At the r²SCAN level, AcPd3Au2 (P6/mmm, no. 191) shows an atomic volume of 20.1 Å³ per atom.
At the r2SCAN+rVV10 level, CaBi (P63/mmc) shows an atomic volume of 34.2 Å³ per atom.
According to r²SCAN, Pt15Zn4Sn (P4/mmm) has an atomic volume of 15.1 Å³ per atom.
At the r²SCAN level, Hf3Ni6P5 (Pmmn, no. 59) shows an atomic volume of 12.9 Å³ per atom.
At the r²SCAN level, Fr2RbIrF6 (Fm-3m) shows an atomic volume of 20.5 Å³ per atom.
At the r²SCAN level, MgAg2ZnIn (P3m1, no. 156) shows an atomic volume of 19.6 Å³ per atom.
According to r²SCAN, WAlB4 (Immm, no. 71) has an atomic volume of 8.6 Å³ per atom.
At the r²SCAN level, Fe2Pd8Al (C2/m, no. 12) shows an atomic volume of 14.4 Å³ per atom.
According to r2SCAN+rVV10, Cs2CePaSe4 (P2/m, no. 10) has an atomic volume of 34.0 Å³ per atom.
At the r²SCAN level, HoCuS2 (Pnma, no. 62) shows an atomic volume of 20.4 Å³ per atom. Experimentally, it has a volume of 20.76 Å³/atom (diffraction).
At the r²SCAN level, ScPd9Te2 (P4/mmm, no. 123) shows an atomic volume of 16.4 Å³ per atom.
According to r²SCAN, CsCl-type DyAl has an atomic volume of 23.0 Å³ per atom.
At the r²SCAN level, MgAg6Ga2 (C2/m) shows an atomic volume of 17.1 Å³ per atom.
According to r²SCAN, Mg3Rh3Si8 (F-43m, no. 216) has an atomic volume of 16.1 Å³ per atom.
At the r2SCAN+U+rVV10 level, Fr3TiCl6 (C2/c) shows an atomic volume of 37.8 Å³ per atom.
At the r²SCAN level, Sr6AlSi2 (C2/m, no. 12) shows an atomic volume of 36.0 Å³ per atom.